{"formula": "SnPtSe4", "sg": "P-3m1", "xc": "PBE+D3(BJ)", "density [g/cm³]": 7.735, "mean distance to the nearest neighbour [Å]": 2.631, "lattice constant a [Å]": 3.812, "lattice constant c [Å]": 10.74, "mean distance from the Se site to its 3 nearest neighbours [Å]": 2.631}
{"formula": "LiBiO3", "sg": "R-3c", "xc": "r2SCAN+rVV10", "electron effective mass [m_e]": 0.56}
{"formula": "InSbSeTe₂", "case": "sheet, fixed BiSbSeTe₂ cell", "xc": "DFT-PBEsol", "remark": "doubtful", "ionization potential [eV]": 4.95}
{"formula": "L12 Pd₃Sn", "sg": "Pm3̄m, cubic", "xc": "BLYP", "bulk modulus [GPa]": 111}
{"formula": "Bi₂Ag", "sg": "P2₁/c, monoclinic", "case": "fixed AgSb₂ cell", "measured": "unstrained Bi2Ag (phase not stated): band gap = 0 eV (a metal, no gap)", "xc": "HSEsol", "computed band gap [eV]": 0.00}
{"formula": "Li2VBiO6", "sg": "R3", "case": "-1% biaxial strain in the (0001) plane", "xc": "DFT-PBEsol", "strain normal to the (0001) plane [%]": 0.374}
{"formula": "AlGa₂N₃", "sg": "P3m1, trigonal", "case": "(112̄0) in-plane biaxial strain of +2%, no out-of-plane cell relaxation", "xc": "DFT-PBEsol", "remark": "doubtful", "energy relative to the unstrained cell [meV/atom]": 12.11}
{"formula": "Co₇SrO₉", "sg": "P4/mmm, tetragonal", "xc": "DFT-r2SCAN", "largest spin moment on one atom [μB]": 2.380}
{"formula": "GeSi₂O₆", "sg": "C222, orthorhombic", "xc": "SCAN", "electron effective mass [m_e]": 0.54}
{"formula": "SnC", "sg": "R3m, rhombohedral", "case": "(0001) in-plane biaxial strain of +1.5%, no out-of-plane cell relaxation", "xc": "DFT-PBE", "electron effective mass [m_e]": 0.05}
{"formula": "Ti₃O₅", "sg": "C2/m, monoclinic", "case": "-0.5% biaxial strain parallel to (100)", "xc": "DFT-PBE", "remark": "doubtful", "density of states within about 0.4 eV of the Fermi level [states/eV per atom]": 0.396}
{"formula": "In4S3Te3", "sg": "C2/m", "case": "+1% biaxial strain in the (100) plane", "xc": "rVV10", "volume [Å³/atom]": 28.8}
{"formula": "Mg₄GeSiO₈", "sg": "F4̄3m, cubic", "xc": "SCAN", "hole mass (harmonic mean over directions) [m_e]": 2.086}
{"formula": "GaInNAs", "sg": "P3m1, trigonal", "xc": "SevenNet-l3i5 (machine-learned potential)", "formation energy [eV/atom]": -0.07}
{"formula": "SiSn", "sg": "Pmma, orthorhombic", "case": "-0.8% biaxial strain parallel to (001)", "xc": "DFT-PBEsol", "lattice constant a [Å]": 4.120, "lattice constant b [Å]": 4.215, "lattice constant c [Å]": 6.070, "density [g/cm³]": 4.625, "mean distance to the nearest neighbour [Å]": 2.499, "shortest distance from Si to its first shell of neighbours [Å]": 2.417}
{"formula": "Zn7S2Se5", "sg": "R3m", "xc": "DFT-PBE", "electron effective mass [m_e]": 0.11}
{"formula": "PbSn₂Si₅", "sg": "Pm, monoclinic", "xc": "DFT-PBE", "mean distance from the Pb site to its 4 nearest neighbours [Å]": 2.714}
{"formula": "L12 Pt₃Ag", "sg": "Pm3̄m, cubic", "case": "under uniaxial strain of -4.5% in the [001] direction", "xc": "DFT-PBE", "computed band gap [eV]": 0.00}
{"formula": "NbScCa₂O₆", "sg": "P4/mmm, tetragonal", "xc": "DFT-PBEsol", "density [g/cm³]": 4.105, "mean distance to the nearest neighbour [Å]": 2.096, "lattice constant a [Å]": 3.980, "lattice constant c [Å]": 8.018, "mean distance from the Ca site to its 12 nearest neighbours [Å]": 2.837}
{"formula": "MoCr₂ZrN₄", "sg": "P3m1, trigonal", "case": "P3m1 ordering, 6% unlike pairs", "xc": "DFT (LDA)", "volume [Å³/atom]": 9.2}
{"formula": "ZnSiS₃", "case": "sheet", "xc": "DFT (LDA)", "formation energy [eV/atom]": -0.55}
{"formula": "PtCdCl₆", "sg": "R3̄m, rhombohedral", "xc": "DFT-PBE", "computed smallest direct gap [eV]": 1.680}
{"formula": "TiZrN₂", "sg": "C2/m, monoclinic", "case": "under uniaxial strain of -1.5% in the [001] direction", "xc": "DFT-r2SCAN", "lattice constant a [Å]": 13.70, "lattice constant b [Å]": 3.147, "lattice constant c [Å]": 6.162, "density [g/cm³]": 6.438, "mean distance to the nearest neighbour [Å]": 2.167, "shortest distance from Ti to its first shell of neighbours [Å]": 2.122}
{"formula": "white tin (Sn)", "measured": "volume = 27.06 Å³/atom (298 K, diffraction)", "xc": "GFN1-xTB (tight binding)", "volume [Å³/atom]": 22.2}